crystal; space group; system; theory; remark; result; lab value
B2 CoTi; -; -2.25% strain applied along the [111] axis; GGA-PBE; doubtful; "density of states within about 0.2 eV of the Fermi energy 1.426 states/eV per atom; mean Fermi velocity ⟨v_F⟩ 3.096 10⁵ m/s; strain-induced change in total energy 3.491 meV per atom; uniaxial stress (+ tensile, − compressive) -3.920 GPa"; -
CoGe2NiSi2; R-3m; [1-100], [0001] shear strain component = +1.12%; PW91; -; "density of states within about 0.2 eV of the Fermi energy 0.253 states/eV per atom; strain-induced change in total energy 0.274 meV per atom; shear stress component 0.532 GPa"; -
Pd5Pt3; Cmm2; -; GGA-PBE; -; density of states within about 0.2 eV of the Fermi energy 1.932 states/eV per atom; -
CoPt2Si4Ti; Pm; -; r2SCAN+rVV10; -; density of states within about 0.2 eV of the Fermi energy 0.298 states/eV per atom; -
LiCaPb2; F-43m; -; GGA-PBE; -; "density of states within about 0.2 eV of the Fermi energy 0.455 states/eV per atom; mean Fermi velocity ⟨v_F⟩ 6.209 10⁵ m/s"; -
ScBP2; P-3m1; +0.75% uniaxial strain along [0001]; PBE+D3(BJ); -; "density of states within about 0.2 eV of the Fermi energy 0.473 states/eV per atom; strain-induced change in total energy 0.683 meV per atom; uniaxial stress (+ tensile, − compressive) 1.941 GPa"; -
vanadium disulfide; P63mc; -; rev-vdW-DF2; -; density of states within about 0.2 eV of the Fermi energy 0.727 states/eV per atom; -
L12 FeNi3; -; under biaxial strain of +2% in the (001) plane, other dimensions fixed; rev-vdW-DF2; -; "density of states within about 0.2 eV of the Fermi energy 0.812 states/eV per atom; near-E_F spin polarization -61.77 %; highest spin moment of any atom 2.874 Bohr magnetons; strain-induced change in total energy 11.74 meV per atom; direction-averaged in-plane stress σ_ip (positive for tension) 8.119 GPa"; unstrained FeNi3 (Cu3Au type, Pm-3m): ordered moment = 2.97 μB (for Fe, ordered, neutron diffraction)
BaCd2Sb2; Cmc21; -; GGA-PBEsol; doubtful; density of states within about 0.2 eV of the Fermi energy 0.206 states/eV per atom; -
Ba2O6PbSn; P4/mmm; -; WC; doubtful; density of states within about 0.2 eV of the Fermi energy 0.093 states/eV per atom; -
NiPdSi2; Pmn21; -; r²SCAN; -; density of states within about 0.2 eV of the Fermi energy 0.277 states/eV per atom; -
AgSbSn8; C222; -; GGA-PBEsol; doubtful; density of states within about 0.2 eV of the Fermi energy 0.519 states/eV per atom; -
D022 tantalum trialuminide; -; +2% strain applied along the [110] axis; rev-vdW-DF2; -; "density of states within about 0.2 eV of the Fermi energy 0.157 states/eV per atom; mean Fermi velocity ⟨v_F⟩ 3.377 10⁵ m/s"; -
LaN4TaZn2; I-4m2; -; GGA-PBE; -; density of states within about 0.2 eV of the Fermi energy 0.021 states/eV per atom; -
CuZnSe2; R3m; -; GGA-PBE; -; "density of states within about 0.2 eV of the Fermi energy 0.523 states/eV per atom; mean Fermi velocity ⟨v_F⟩ 4.214 10⁵ m/s"; -
Li2ScTaS4; P2/m; -1.5% uniaxial strain along [010]; optB88-vdW; -; density of states within about 0.2 eV of the Fermi energy 0.335 states/eV per atom; -
Cu3Bi; Fm-3m; -; RPBE; -; "density of states within about 0.2 eV of the Fermi energy 0.363 states/eV per atom; mean Fermi velocity ⟨v_F⟩ 7.614 10⁵ m/s"; -
B4CoFe2Ni; Pm; (001) biaxial strain, ε = +2%; vdW-DF; -; "density of states within about 0.2 eV of the Fermi energy 0.519 states/eV per atom; near-E_F spin polarization -62.46 %; highest spin moment of any atom 0.764 Bohr magnetons"; -
CoCuIn3; P3m1; (11-20) biaxial strain, ε = +2%; GGA-PBE; -; "density of states within about 0.2 eV of the Fermi energy 0.422 states/eV per atom; strain-induced change in total energy 6.171 meV per atom; direction-averaged in-plane stress σ_ip (positive for tension) 2.661 GPa"; -
Ca6MgTl; R-3m; under biaxial strain of +3% in the (0001) plane, other dimensions fixed; r²SCAN; -; "density of states within about 0.2 eV of the Fermi energy 0.688 states/eV per atom; strain-induced change in total energy 9.964 meV per atom; direction-averaged in-plane stress σ_ip (positive for tension) 1.534 GPa"; -
MoTa; Cmmm; -; r2SCAN+SOC; -; density of states within about 0.2 eV of the Fermi energy 0.736 states/eV per atom; -
iron monosilicide; C2/m; -; GGA-PBE; -; "density of states within about 0.2 eV of the Fermi energy 0.636 states/eV per atom; near-E_F spin polarization -22.23 %; highest spin moment of any atom 1.482 Bohr magnetons; structural energy difference relative to the P213 form 167.7 meV per atom"; -
1T-tungsten diselenide; P-3m1; -; GFN1-xTB (tight binding); -; "density of states within about 0.2 eV of the Fermi energy 0.260 states/eV per atom; mean Fermi velocity ⟨v_F⟩ 4.864 10⁵ m/s; modulus of rigidity (Hill average) 41.78 GPa; Hill Young's modulus E_H 102.4 GPa; E − E_2H 214.8 meV per atom; Voigt-Reuss-Hill Poisson ratio ν_VRH 0.225"; WSe2 (P63/mmc): Young's modulus = 258.6 GPa (monolayer)
CaCu5-type LaCo5; P6/mmm; -; LDA (VWN); -; "density of states within about 0.2 eV of the Fermi energy 1.672 states/eV per atom; near-E_F spin polarization -75.29 %; highest spin moment of any atom 1.432 Bohr magnetons"; ordered moment = 1.6 μB (for Co, 293 K, time-of-flight neutron powder diffraction)
BiSbAs2Cl2; P-6m2; -; GGA-PBEsol; -; density of states within about 0.2 eV of the Fermi energy 0.519 states/eV per atom; -
AsBGaN; P3m1; pressure: 1 GPa; rev-vdW-DF2; -; density of states within about 0.2 eV of the Fermi energy 0.214 states/eV per atom; -
bcc Fe; Im-3m; -; GGA-PBE; -; "density of states within about 0.2 eV of the Fermi energy 0.937 states/eV per atom; mean Fermi velocity ⟨v_F⟩ 4.152 10⁵ m/s; near-E_F spin polarization 46.53 %; highest spin moment of any atom 2.160 Bohr magnetons"; ordered moment = 2.2 μB (bcc, for Fe, 0 K, neutron diffraction)
aluminium phosphide; P-6m2; -; GGA-PBE; -; "density of states within about 0.2 eV of the Fermi energy 0.305 states/eV per atom; mean Fermi velocity ⟨v_F⟩ 11.42 10⁵ m/s; energy relative to wurtzite 484.3 meV per atom"; -
CoNiRuSi6; P3m1; [0001], [1-100] shear strain component = +6.75%; revPBE; -; density of states within about 0.2 eV of the Fermi energy 0.362 states/eV per atom; -
C2SiW; I-42d; (001) biaxial strain, ε = +2%; GGA-PBEsol; -; "density of states within about 0.2 eV of the Fermi energy 0.686 states/eV per atom; strain-induced change in total energy 8.677 meV per atom; direction-averaged in-plane stress σ_ip (positive for tension) 5.809 GPa"; -
Ge3LaPd2; P6/mmm; -; r²SCAN; -; density of states within about 0.2 eV of the Fermi energy 0.381 states/eV per atom; -
CrFe2Hf; P4/mmm; -3.6% strain applied along the [001] axis; DFT-LDA; -; "density of states within about 0.2 eV of the Fermi energy 1.227 states/eV per atom; mean Fermi velocity ⟨v_F⟩ 1.873 10⁵ m/s"; -